With r2SCAN+rVV10, we obtain for Y3Au3Bi4 in I-43d a B_0 of 81 GPa. Calculations on rubidium lithium bismuth fluoride (Rb2LiBiF6) in Fm-3m with r2SCAN yield a splitting of the top two valence bands of 1.80 eV. Calculations on intermetallic ScPd2ZnAl2 in P-3m1 with r2SCAN yield a ΔE_f of -0.69 eV/atom. Calculations on Rh4Ga3Ge in P4/mmm with r2SCAN yield an average QTAIM charge of Rh of -0.59 e, an average QTAIM charge of Ga of 0.64 e and an average QTAIM charge of Ge of 0.42 e. With r2SCAN shifted to the HSE06 gap, we obtain for rhodium tin fluoride (RhSnF6) in P-1 a zero-frequency electronic refractive index of 1.61, a high-frequency dielectric constant of 2.58, a RI at 589 nm of 1.64, an optical anisotropy Δn in the long-wavelength limit of 0.054, a birefringence value (Δn) at λ = 589 nm of 0.079 and an Abbe number of 17. Calculations on molybdenum chromium zinc carbide (Mo2Cr4Zn3C3) in C2/c with r2SCAN yield a ΔE_f of -0.01 eV/atom. With r2SCAN+rVV10, we obtain for Ag2HgSnS4 in I-42m an elastic tensor component C11 of 68.6 GPa, an elastic tensor component C12 of 56.3 GPa, an elastic tensor component C13 of 55.6 GPa, an elastic tensor component C33 of 74.2 GPa, an elastic tensor component C44 of 16.5 GPa and an elastic tensor component C66 of 21.3 GPa. Calculations on Ag3SnF8 in C222 with r2SCAN yield a Fermi-level density of states g(E_F) in the presence of SOC of 0.44 per eV per atom. With r2SCAN, we obtain for BaRh3As2 in C2/m an elastic tensor component C44 of 41.5 GPa, an elastic tensor component C55 of 36.2 GPa, an elastic tensor component C66 of 66.9 GPa, an elastic tensor component C15 of -7.8 GPa, an elastic tensor component C25 of 11.7 GPa and an elastic tensor component C35 of 14.4 GPa. Calculations on intermetallic Ba2Sn in Pnma with r2SCAN shifted to the HSE06 gap yield a refractive index along the a axis at 589 nm of 3.20, a refractive index along the b axis at 589 nm of 3.12 and a refractive index n_c at 589 nm of 2.94. Calculations on C12H11ClN2O8 in C2/c with r2SCAN+rVV10 yield a number of 2p electrons per nitrogen atom in filled states of 3.5, a mean energy of the filled nitrogen 2p states measured from the valence band edge of -6.25 eV, a number of 3p electrons per chlorine atom in filled states of 1.4 and a mean energy of the filled chlorine 3p states measured from the valence band edge of -6.98 eV. With r2SCAN+rVV10 shifted to the HSE06 gap, we obtain for platinum sulfide (PtS2) in P6_3mc a zero-frequency electronic refractive index of 3.47, a high-frequency dielectric constant of 12.1, a RI at 589 nm of 4.45, an optical anisotropy Δn in the long-wavelength limit of 0.567, a birefringence value (Δn) at λ = 589 nm of 0.648 and an E_onset (direct absorption, α = 1/μm) of 1.92 eV. With r2SCAN, we obtain for intermetallic SrRh2Al5 in Immm a number of 4d electrons per rhodium atom in filled states of 8.6, a band center ε_4d − E_F of occupied Rh states of -3.02 eV, a number of 3p electrons per aluminum atom in filled states of 2.1 and a band center ε_3p − E_F of occupied Al states of -3.19 eV. Calculations on CsTbSiS4 in P2_12_12_1 with r2SCAN+rVV10 yield a ΔE_f of -1.70 eV/atom. With r2SCAN, we obtain for HfTiNiRh in F-43m a Re ε_r at 633 nm wavelength of -0.49 and an ε_2 at 633 nm of 7.2. Calculations on MnWF6 in R-3 with r2SCAN+U yield a nearest-neighbour bond length d(W–F) of 1.98 angstrom and a nearest-neighbour bond length d(Mn–F) of 2.11 angstrom. With r2SCAN, we obtain for yttrium scandium oxide (YSc4O) in Cmcm an elastic tensor component C44 of 37.3 GPa, an elastic tensor component C55 of 45.9 GPa and an elastic tensor component C66 of 54.2 GPa. With r2SCAN, we obtain for intermetallic La2Pt3Al4Sn in P-4m2 a Bader volume averaged over La sites of 21.8 Å³, a Bader volume averaged over Pt sites of 33.1 Å³, a Bader volume averaged over Al sites of 8.5 Å³ and a Bader volume averaged over Sn sites of 27.1 Å³. With r2SCAN, we obtain for magnesium nickel copper boride (Mg2Ni5CuB2) in P4/mbm a B_0 of 167 GPa. With r2SCAN shifted to the HSE06 gap, we obtain for type-II clathrate Ge a zero-frequency electronic refractive index of 3.34, a high-frequency dielectric constant of 11.1, a RI at 589 nm of 4.16, an E_onset (direct absorption, α = 1/μm) of 1.75 eV, a theoretical optical absorption onset relative to E_g of 0.33 eV and an E_onset (direct absorption, α = 10/μm) of 2.30 eV. Measurements on Ge (amorphous) find a refractive index of 4 (long-wavelength limit). Measurements on Ge (diamond, Fd-3m) find an electronic permittivity of 16 (298 K). Calculations on intermetallic RhPt4In in C2/m with r2SCAN yield a number of 5p electrons per indium atom in filled states of 2.2 and a band center ε_5p − E_F of occupied In states of -4.52 eV. Calculations on CuS2 in Pnnm with r2SCAN (remark: metallic, and in good metals electrons carry most of the heat) yield a carrier thermal conductivity at 300 K according to the Wiedemann–Franz law of 34 W/mK, a bulk modulus divided by modulus of rigidity of 2.49, a longitudinal sound velocity of 5.55 km/s, a shear wave velocity of 2.84 km/s, an average speed of sound of 3.18 km/s, a θ_D of 373 K and a minimum lattice contribution to the thermal conductivity of 0.97 W/mK. Experimentally, CuS2 (Pa-3) has a Debye temperature of 388 K (calorimetric, low-temperature specific heat). With HSE06, we obtain for thallium scandium uranium sulfide (Tl2Sc2US6) in C2/m a theoretical band gap E_g of 2.37 eV. Calculations on La4AsP2O in Cmcm with r2SCAN+rVV10 yield a Bader volume averaged over La sites of 23.2 Å³, a Bader volume averaged over As sites of 40.7 Å³, a Bader volume averaged over P sites of 32.2 Å³ and a Bader volume averaged over O sites of 14.3 Å³. Calculations on Ra2TcF8 in C2/m with HSE06 yield a theoretical minimum direct band gap of 5.44 eV. Calculations on intermetallic Nd3Au3Bi4 in I-43d with r2SCAN+rVV10 yield a B_0 of 78 GPa. Calculations on intermetallic Sc3Hf2In3 in Immm with r2SCAN yield a fractional change in magnetic moment per fractional change in volume of 1.99 and a bulk modulus of 83.0 GPa. Calculations on Zr2Nb4C3Sb3 in C2/c with r2SCAN yield a Fermi-level density of states g(E_F) in the presence of SOC of 0.34 per eV per atom. With r2SCAN shifted to the HSE06 gap with spin–orbit coupling, we obtain for NaPbP3O9 in P-1 an E_onset (direct absorption, α = 1/μm) of 5.66 eV, a theoretical optical absorption onset relative to E_g of 0.05 eV, an E_onset (direct absorption, α = 10/μm) of 5.84 eV, a coefficient of direct absorption for 589 nm light of 0.00 per μm and a maximum theoretical PV efficiency for a 0.5-micrometer-thick absorber (direct absorption only) of 0.0 %. Calculations on intermetallic MgIrGa2 in Cmcm with r2SCAN yield a nearest-neighbour bond length d(Ir–Ga) of 2.54 angstrom and a nearest-neighbour bond length d(Mg–Ir) of 2.68 angstrom. Calculations on silver rhodium oxide (AgRhO3) in Pmma with r2SCAN yield a N(E_F) of 0.57 per eV per atom. With r2SCAN, we obtain for intermetallic MnAu3Al2 in Cmmm a net magnetization of 0.00 μB/atom.